Formula & Space group & Case & Theory & Result & observed \\
\hline
In1 N3 Sc2 & C2/m, #12 & +1.6% biaxial strain parallel to (001) & DFT-LDA & lattice constant a 10.67 Å; lattice constant b 3.226 Å; lattice constant c 8.942 Å; density 5.929 g/cm³; mean distance to the nearest neighbour 2.205 Å; shortest distance from Sc to its first shell of neighbours 2.146 Å & - \\
Se5 Ta1 V1 & I4mm, #107 & under 0.5 GPa pressure & GGA-PBEsol & lattice constant a 6.568 Å; lattice constant c 11.62 Å; density 4.154 g/cm³; mean distance to the nearest neighbour 2.324 Å; shortest distance from Ta to its first shell of neighbours 2.352 Å; longest distance from Ta to its first shell of neighbours 2.450 Å & - \\
Co5 La3 O14 Zr1 & P1, #1 & - & PBE+U & lattice constant a 5.220 Å; lattice constant b 8.243 Å; lattice constant c 8.250 Å & - \\
WMoGeSi3 & Amm2 & -1.5% uniaxial strain along [001] & GGA-PBE & lattice constant a 4.615 Å; lattice constant b 4.612 Å; lattice constant c 7.849 Å; density 8.680 g/cm³; mean distance to the nearest neighbour 2.595 Å; shortest distance from W to its first shell of neighbours 2.609 Å & - \\
As2 Fe1 O8 Sn1 & C2/m, #12 & - & PBE+U & lattice constant a 8.358 Å; lattice constant b 5.598 Å; lattice constant c 6.831 Å; β of the conventional cell 92.30 ° & - \\
Ag5 Cu1 Sn2 & Pm, #6 & +2.4% biaxial strain parallel to (001) & r²SCAN & lattice constant a 5.189 Å; lattice constant b 4.840 Å; lattice constant c 5.854 Å; density 9.490 g/cm³; mean distance to the nearest neighbour 2.882 Å; shortest distance from Ag to its first shell of neighbours 2.862 Å & - \\
IrCo2 & P3m1 & -2% biaxial strain in the (0001) plane & GGA-PBE & lattice constant a 2.591 Å; lattice constant c 12.44 Å; density 14.24 g/cm³; mean distance to the nearest neighbour 2.527 Å; shortest distance from Co to its first shell of neighbours 2.457 Å; longest distance from Co to its first shell of neighbours 2.623 Å & - \\
As1 In4 P3 & Cm, #8 & - & GGA-PBEsol & lattice constant a 13.90 Å; lattice constant b 4.194 Å; lattice constant c 7.260 Å; density 4.997 g/cm³; mean distance to the nearest neighbour 2.553 Å; β of the conventional cell 100.1 ° & - \\
Al1 As3 Sr3 & Cmce, #64 & -3% [100] uniaxial strain & r²SCAN & lattice constant a 18.64 Å; lattice constant b 6.672 Å; lattice constant c 12.79 Å; density 4.299 g/cm³; mean distance to the nearest neighbour 2.740 Å; shortest distance from Sr to its first shell of neighbours 3.089 Å & Al1 As3 Sr3 (Cmce): a = 19.149, b = 6.565, c = 12.687 Å (200 K, diffraction, on the paper's own axes); unstrained Al1 As3 Sr3 (orthorhombic): density = 4.29 g/cm³ (200 K, from X-ray cell) \\
Ba1 Cr2 Zn9 & P6/mmm, #191 & - & GGA-PBE & lattice constant a 9.112 Å; lattice constant c 3.015 Å & - \\
O6 Pb2 Sn1 Ti1 & Pmm2, #25 & +0.5% biaxial strain parallel to (010) & GGA-PBE & lattice constant a 4.054 Å; lattice constant b 7.974 Å; lattice constant c 4.299 Å; density 8.088 g/cm³; mean distance to the nearest neighbour 2.065 Å; shortest distance from O to its first shell of neighbours 1.758 Å & - \\
Ag2 Ge1 Li4 Zn1 & R3m, #160 & +1.5% [0001] uniaxial strain & GGA-PBEsol & lattice constant a 4.361 Å; lattice constant c 21.73 Å; density 5.309 g/cm³; mean distance to the nearest neighbour 2.664 Å; shortest distance from Ge to its first shell of neighbours 2.666 Å; longest distance from Ge to its first shell of neighbours 2.715 Å & - \\
Nb1 Sb2 Ta5 & P-4m2, #115 & - & r²SCAN & lattice constant a 5.280 Å; lattice constant c 5.267 Å; density 14.04 g/cm³; mean distance to the nearest neighbour 2.713 Å; shortest distance from Sb to its first shell of neighbours 2.946 Å; longest distance from Sb to its first shell of neighbours 2.953 Å & - \\
M'-YTaO$_{4}$ & P2/c, #13 & +1.6% biaxial strain parallel to (001) & GGA-PBE & lattice constant a 5.230 Å; lattice constant b 5.628 Å; lattice constant c 5.281 Å; density 7.175 g/cm³; mean distance to the nearest neighbour 1.995 Å; shortest distance from O to its first shell of neighbours 1.893 Å & YTaO4 (M' monoclinic, P2/c): a = 5.295, b = 5.46, c = 5.108 Å (300 K, P2/a setting, powder XRD, on the paper's own axes), density = 7.55 g/cm³ (lightly doped phosphor) \\
C1 Cr3 P1 & Cmcm, #63 & - & GGA-PBE & lattice constant a 2.932 Å; lattice constant b 9.871 Å; lattice constant c 7.303 Å & a = 3.051, b = 9.702, c = 7.295 Å (on the paper's own axes) \\
HfZrCN & P3m1 & - & GGA-PBE & lattice constant a 3.219 Å; lattice constant c 5.538 Å; density 9.883 g/cm³; mean distance to the nearest neighbour 2.305 Å & - \\
Zr4CdAlC2 & P-6m2 & -1.5% biaxial strain in the (0001) plane & GGA-PBE & lattice constant a 3.271 Å; lattice constant c 15.08 Å; density 6.276 g/cm³; mean distance to the nearest neighbour 2.489 Å; shortest distance from Cd to its first shell of neighbours 3.218 Å; longest distance from Cd to its first shell of neighbours 3.271 Å & - \\
Al1 Ga6 In1 N8 & Pm, #6 & -0.5% biaxial strain parallel to (010) & GGA-PBEsol & lattice constant a 5.199 Å; lattice constant b 3.221 Å; lattice constant c 11.12 Å; density 5.993 g/cm³; mean distance to the nearest neighbour 1.937 Å; shortest distance from In to its first shell of neighbours 2.088 Å & - \\
Br1 Cl1 Ti1 & P4/nmm, #129 & - & GGA-PBE & lattice constant a 4.580 Å; lattice constant c 6.456 Å; density 4.002 g/cm³; mean distance to the nearest neighbour 2.791 Å & - \\
S1 Se3 Zr2 & - & 2D slab & GGA-PBEsol & lattice constant a 3.718 Å; lattice constant b 6.423 Å; mean distance to the nearest neighbour 2.608 Å; height between the outermost atoms 3.199 Å; shortest distance from Zr to its first shell of neighbours 2.542 Å; longest distance from Zr to its first shell of neighbours 2.691 Å & - \\
Li1 Mn1 O2 & P-1, #2 & -3% biaxial strain parallel to (001) & GGA-PBE & lattice constant a 2.715 Å; lattice constant b 3.011 Å; lattice constant c 5.133 Å; density 4.313 g/cm³; mean distance to the nearest neighbour 1.942 Å; shortest distance from Li to its first shell of neighbours 2.060 Å & unstrained Li1 Mn1 O2 (orthorhombic, Pmmn): density = 4.2 g/cm³ \\
Al2 In1 N3 & P3m1, #156 & -1% [1-100] uniaxial strain & GGA-PBEsol & lattice constant a 3.222 Å; lattice constant c 15.92 Å; density 4.860 g/cm³; mean distance to the nearest neighbour 1.937 Å; shortest distance from Al to its first shell of neighbours 1.873 Å; longest distance from Al to its first shell of neighbours 1.953 Å & - \\
Al2 La1 Mg2 Mn1 & Cmcm, #63 & - & GGA-PBE & lattice constant a 4.402 Å; lattice constant b 16.95 Å; lattice constant c 7.087 Å & - \\
VPtS4 & P2/m & - & PBE+D3(BJ) & lattice constant a 5.121 Å; lattice constant b 3.404 Å; lattice constant c 5.976 Å; density 5.967 g/cm³; mean distance to the nearest neighbour 2.372 Å; β of the conventional cell 90.10 ° & - \\